First-principles data

r2SCAN gives ScTaO₄ (scandium tantalate) [I4₁md] (remark: doubtful: it includes the strain energy of another functional's geometry) a formation energy of -3.48 eV/atom.
When CdF2 (Fm-3m) is measured, the formation enthalpy is -700.4 kJ/mol (298 K, fluorine bomb calorimetry). PBEsol gives fluorite cadmium fluoride a formation energy of -2.16 eV/atom.
In experiments on PbSO4 (BaSO4 type, Pnma), the formation enthalpy is -219.9 kcal/mol (298 K). PBE predicts that PbSO₄ (lead(II) sulfate) [Pmn2₁] (remark: doubtful: it includes the strain energy of another functional's geometry) has a formation energy of -1.37 eV/atom.
Experiment gives ZnO (wurtzite, P63mc) a formation enthalpy of -83.17 kcal/mol, or -1.803 eV/atom. r2SCAN+D3(BJ) predicts that body-centered tetragonal zinc oxide has a formation energy of -1.60 eV/atom.
SCAN gives SrAl₂SnO₆ [I4̄2m] a formation energy of -2.77 eV/atom.
PBEsol gives MgV₂O₄ [Imma] (remark: doubtful: it includes the strain energy of another functional's geometry) a formation energy of -2.37 eV/atom.
PBEsol predicts that CoNiSn2 [Pmma] has a formation energy of -0.18 eV/atom.
MACE-MPA-0 (machine-learned potential) predicts that Ge2ZrSiO6 [Pmm2] has a formation energy of -2.16 eV/atom.
PBE gives Pb₃SnS₂Se₂ [Pmmm] a formation energy of -0.50 eV/atom.
PET-OMat-S (machine-learned potential) gives Ti₃P₂S₃ [P6̄2m] a formation energy of -0.88 eV/atom.
PBEsol gives AlPd₆Au [P4/mmm] a formation energy of -0.35 eV/atom.
vdW-DF-cx predicts that ordered PdVGe₀.₅Si₁.₅ [Pm] (remark: doubtful: it includes the strain energy of another functional's geometry) has a formation energy of -0.37 eV/atom.
PBE gives ordered Mg₀.₅Zn₀.₅O [P3m1] (P3m1 ordered phase, 33% dissimilar pairs) a formation energy of -2.05 eV/atom.
When La5Pb3 (P63/mcm) is measured, the formation enthalpy is -577 kJ/mol (300 K, direct isoperibol calorimetry). RPBE gives La₅Pb₃ [P6₃/mcm] (remark: doubtful: it includes the strain energy of another functional's geometry) a formation energy of -0.54 eV/atom.
rSCAN gives Co₂NiPt [I4/mmm] (remark: doubtful: it includes the strain energy of another functional's geometry) a formation energy of -0.10 eV/atom.
In experiments on BiTe (P-3m1), the formation enthalpy is -34 kJ/mol (298 K, EMF of concentration cells). LDA gives BiTe (bismuth monotelluride) [R3̄m] (remark: doubtful: it includes the strain energy of another functional's geometry) a formation energy of -0.10 eV/atom.
r2SCAN gives GaVC₂ [P3m1] (remark: doubtful: it includes the strain energy of another functional's geometry) a formation energy of 0.33 eV/atom.
SevenNet-0 (machine-learned potential) gives RbCuVN2 [P-4m2] a formation energy of -0.23 eV/atom.
PBE gives KSb₂NbO₆ [P4mm] (remark: doubtful: it includes the strain energy of another functional's geometry) a formation energy of -1.60 eV/atom.
r2SCAN gives Cs₂TeBrF₆ [Fm3̄m] a formation energy of -2.26 eV/atom.
rev-vdW-DF2 predicts that ordered ZrS₀.₅Se₁.₅ [P3m1] has a formation energy of -1.31 eV/atom.
LDA predicts that ordered Ba₀.₅Ca₀.₅ZrO₃ [P4/mmm] has a formation energy of -3.71 eV/atom.
PBEsol gives ordered Ba₀.₅Ca₀.₅FCl [R3m] a formation energy of -3.15 eV/atom.
r2SCAN predicts that Na₂OsCl₃Br₃ [Fmm2] (remark: doubtful: it includes the strain energy of another functional's geometry) has a formation energy of -1.09 eV/atom.